formula & symmetry & functional & calculated band gap [eV] & measured \\
\hline
hexagonal ZnKAs & P-6m2 & HSE06 hybrid DFT & 1.06 & - \\
Lu2O2S & P-3m1 & HSE06 hybrid DFT & 4.14 & band gap 4.48 eV (powder, diffuse reflectance) \\